We ran LDA on In4TeSeS2 [P3m1] and found that its lowest optical phonon at the zone centre (negative if imaginary) is 20.18 cm⁻¹.

When Ti3VO8 (titanium vanadium oxide) [Immm, No. 71] is calculated with r2SCAN (remark: doubtful: so small a gap may close between the k-points), the theoretical band gap is 0.03 eV.

When Rb5Sr2As3 [I4/mmm] is calculated with LDA (remark: doubtful: it includes the strain energy of another functional's geometry), the formation energy is -0.57 eV/atom.

When In2PSb [P-4m2] is calculated with PBEsol+D3(BJ), the formation energy is -0.04 eV/atom.

When the Ti-Ru-Ir-Al compound Ti2Ru4IrAl3 [P4mm, No. 99] (-0.8% biaxial strain in the (001) plane) is calculated with SevenNet-0 (machine-learned potential), the volume is 14.0 Å³/atom.

When LuNiFeO4 (lutetium nickel iron oxide) [R3m, No. 160] (+3.6% biaxial strain in the (0001) plane, other dimensions held) is calculated with PET-OMat-S (machine-learned potential), the energy relative to the unstrained cell is 32.57 meV/atom and the mean in-plane stress, positive in tension is 10.83 GPa.

We ran PBE on LaYCuS4 (lanthanum yttrium copper sulfide) [I4mm, No. 107] (at 15 GPa) and found that its density of states within about 0.2 eV of the Fermi level is 0.167 states/eV per atom.

When CdI2-type FeCl2 (started as octahedral (1T)) is calculated with PBEsol (remark: doubtful: it includes the strain energy of another functional's geometry), the formation energy is -0.75 eV/atom. Experiment gives FeCl2 (R-3m) a formation enthalpy of -341.79 kJ/mol (298.15 K).

We ran PBEsol on Co [Fm-3m, No. 225] and found that its density of states within about 0.2 eV of the Fermi level is 1.129 states/eV per atom, its mean Fermi velocity is 3.798 10⁵ m/s, its spin polarisation near the Fermi level is -73.58 %, its shear modulus (Hill average) is 117.7 GPa, its Young's modulus (Hill average) is 305.4 GPa and its elastic constant C11 is 349.0 GPa. Experiment gives it a Young's modulus of 199.7 GPa (β (fcc), 298 K) and a C11 of 225 GPa (298 K). Experiment gives Co (P63/mmc) a shear modulus of 75 GPa.

We ran PBE on ordered W0.5Mo0.5O3 [Pmm2, No. 25] (at 20 GPa) and found that its volume is 12.9 Å³/atom.

We ran LDA on bct Si [I4/mmm, No. 139] and found that its lattice constant a is 6.610 Å, its lattice constant c is 3.819 Å, its density is 2.236 g/cm³ and its mean distance to the nearest neighbour is 2.328 Å. Experimentally, Si (diamond, Fd-3m) has a density of 2.32 g/cm³ (295 K).

When the Tm-Gd-Ru compound TmGd2Ru [Pnma, No. 62] is calculated with PBE+U, the formation energy is -0.25 eV/atom.

When γ-Si3N4 [Fd-3m] is calculated with r2SCAN (remark: doubtful: it includes the strain energy of another functional's geometry), the energy relative to the P63/m structure is 166.8 meV/atom.

We ran PBEsol on Cd7ZnS4Te4 [R3m, No. 160] and found that its volume is 28.5 Å³/atom.

We ran PET-OMAD-S (machine-learned potential) on Ca6As2Cl3Br3 [P-4m2, No. 115] and found that its bulk modulus is 39 GPa.

We ran WC on HfSiO4 [Cmmm, No. 65] and found that its hole mass (harmonic mean over directions) is 1.672 m_e.

We ran PBE on ordered In0.5Al0.5N [P3m1, No. 156] and found that its volume is 13.3 Å³/atom.

When TiHfCN [P4/mmm] (-2.4% biaxial strain in the (100) plane) is calculated with r2SCAN, the lattice constant c is 4.288 Å, the density is 9.809 g/cm³, the mean distance to the nearest neighbour is 2.144 Å, the shortest distance from Hf to its first shell of neighbours is 2.144 Å, the longest distance from Hf to its first shell of neighbours is 2.233 Å and the strain normal to the (100) plane is 1.345 %.

When SiGe2C [P-6m2, No. 187] is calculated with PBE, the density of states within about 0.2 eV of the Fermi level is 0.284 states/eV per atom.

We ran MACE-MPA-0 (machine-learned potential) on PbNb2O6 [R3] and found that its volume is 14.5 Å³/atom. Experimentally, PbNb2O6 (R3m) has a volume of 13.62 Å³/atom (diffraction).

We ran PBE on WVO4 (tungsten vanadium oxide) [Cmmm, No. 65] and found that its magnetic moment is 0.36 μB/atom.

When GaP [R-3m] (at 12 GPa) is calculated with r2SCAN+D3(BJ), the theoretical band gap is 0.85 eV. As measured, GaP (F-43m) at ambient pressure has a band gap of 2.26 eV (300 K).

We ran PBE+D3(BJ) on TiMo2ReS8 (titanium molybdenum rhenium sulfide) [P3m1, No. 156] (remark: doubtful) and found that its density of states within about 0.4 eV of the Fermi level is 0.305 states/eV per atom and its spin polarisation near the Fermi level is 11.27 %.

When Pb3Si [P3m1] is calculated with LDA, the density of states within about 0.2 eV of the Fermi level is 0.333 states/eV per atom.